IrCo2Ag (P3m1, no. 156) / GGA-PBE / magnetic moment: 0.92 μB per atom
CoPt2NiSi4 (Pm) / DFT-LDA (remark: doubtful: it includes the strain energy of another functional's geometry) / enthalpy of formation: -0.70 eV per atom
Ni3Ag3Sn2 (Pmm2) / MACE-MPA-0 (machine-learned potential) / volume: 16.1 Å³/atom
Ga3BP3Sb (P3m1, no. 156) / PET-OMat-S (machine-learned potential) / lowest ω_opt(Γ) (< 0 if imaginary): 40.42 cm⁻¹
Ga4Se3S, 2D sheet / GGA-PBE / calculated energy band gap: 1.88 eV
Ga4InAs5 (R3m, no. 160) / PET-OMAD-S (machine-learned potential) / bulk modulus B: 60 GPa
Mo2ReS6 (P3m1) / GGA-PBEsol / magnetic moment: 0.03 μB per atom
CaSnO2S (P4/mmm, no. 123), at 3 GPa / GGA-PBEsol (remark: doubtful) / average DOS within approximately ±0.2 eV of the Fermi level: 0.026 states/eV per atom
BaSnF6 (R-3, no. 148), +1.5% biaxial strain in the (0001) plane, other dimensions held / r2SCAN meta-GGA / average electron effective mass: 0.64 m0
InGa2N3 (Cm, no. 8), -2% biaxial strain in the (001) plane / GGA-PBEsol / unit-cell edge length a: 11.94 Å / cell parameter along the b axis: 3.224 Å / c lattice constant: 7.988 Å / density: 6.630 g/cc / mean NN distance: 1.958 Å / minimum first-shell coordination distance d_min of In: 2.072 Å
MgMnTe2 (P3m1, no. 156) / PET-OMat-S (machine-learned potential) / arithmetic mean of the Voigt and Reuss shear moduli: 11.50 GPa / Young's modulus (Voigt–Reuss–Hill average): 31.21 GPa / elastic tensor component C11: 53.77 GPa / elastic tensor component C12: 31.61 GPa / elastic tensor component C13: 25.05 GPa / elastic tensor component C33: 56.38 GPa
Cd2HgTe3 (I-4m2, no. 119), -1.6% biaxial strain in the (001) plane / PET-OMAD-S (machine-learned potential) / volume: 34.1 Å³/atom
HfZr3Se8 (P-4m2, no. 115) / r2SCAN+D3(BJ) / enthalpy of formation: -1.28 eV per atom
SrRuO3 (I4/mcm, no. 140), -1.6% biaxial strain in the (001) plane / PW91 / magnetic moment: 0.35 μB per atom [expt.: unstrained SrRuO3 (Pnma): saturation moment per atom 0.32 μB]
ScGaGeSiO7 (P1, no. 1), -2% biaxial strain in the (001) plane / HSE06 hybrid DFT / calculated energy band gap: 5.94 eV
ZrPt3Se8 (P2/m, no. 10), -0.8% biaxial strain in the (001) plane / PBE+D3(BJ) / volume: 21.3 Å³/atom
AlBP2 (P3m1), -1% biaxial strain in the (0001) plane / r2SCAN meta-GGA / out-of-plane strain normal to (0001): 0.294 %
Li2NbBiO6 (R-3) / GW (G₀W₀@PBE) / calculated smallest direct gap: 2.503 eV
Ba2BiTaO6 (R-3), +2% uniaxial strain along [0001], other dimensions held / optB88-vdW / calculated energy band gap: 2.68 eV [expt.: Ba2BiTaO6 (R-3): band gap 3.2 eV (film, 40 nm, optical absorption)]
KSn2AsBr2 (P-6m2, no. 187) / GGA-PBE (remark: doubtful) / arithmetic mean of the Voigt and Reuss shear moduli: 12.09 GPa / Young's modulus (Voigt–Reuss–Hill average): 31.70 GPa / elastic tensor component C11: 38.18 GPa / elastic tensor component C12: 22.39 GPa / elastic tensor component C13: 19.29 GPa / elastic tensor component C33: 56.04 GPa
Cs2RbYCl6 (Fm-3m) / WC / calculated energy band gap: 5.15 eV
AuInO2 (R-3m, no. 166), on the lattice of AgInO2 / DFT-LDA / calculated energy band gap: 0.00 eV
Ti2Mo5CrN8 (P3m1, no. 156), +2% biaxial strain in the (0001) plane / PET-OMat-S (machine-learned potential) / energy relative to the unstrained structure: 13.63 meV/atom / mean in-plane stress σ∥ (positive = tensile): 10.70 GPa
Mo3S4Se2, 2D sheet / HSE06 hybrid DFT / electron affinity (EA): 3.81 eV